Computed values

r2SCAN+D4 run on Bi2O3 (bismuth(III) oxide) (space group P-4, No. 81) finished: ΔE_f = -1.2 eV per atom; vs expt.: Bi2O3 (P21/c): formation enthalpy = -137.1 kcal/mol (291 K)
r2SCAN run on ReIrAl3 (space group P3m1, No. 156) finished: magnetic moment = 0.0 μB per atom
r2SCAN+rVV10 run on BaYb4Te5 (space group R-3m, No. 166) finished: magnetic moment = 0.0 μB per atom
r2SCAN+rVV10 run on GaRhSe3 (space group R3m, No. 160), (11-20) slab finished: IP = 5.0 eV
r2SCAN run on ZrSn2 (space group P6222, No. 180), (0001) slab finished: surface formation energy = 1.3 J/m²
r2SCAN run on TiW2Ga2B4 (space group Immm, No. 71) finished: bulk modulus B_0 = 251 GPa
r2SCAN+rVV10 run on BaBi2Ru8O24 (space group Cm, No. 8) finished: bulk modulus B_0 = 86 GPa
r2SCAN run on wurtz-stannite Li2CdGeO4 finished: volume = 12 Å³/atom; vs expt.: volume = 11.65 Å³/atom (diffraction)
r2SCAN run on Li9N2Br3 (space group R-3c, No. 167) finished: volume = 17 Å³/atom
RPBE run on La2Ir2In (space group P4/mbm, No. 127), (201) slab finished: E_ads(N) from RPBE = -0.10 eV
r2SCAN run on AcAsS (space group Pnma, No. 62), (100) slab finished: surface formation energy = 0.7 J/m²
r2SCAN run on BaPdAs (space group P63/mmc, No. 194) finished: volume = 26 Å³/atom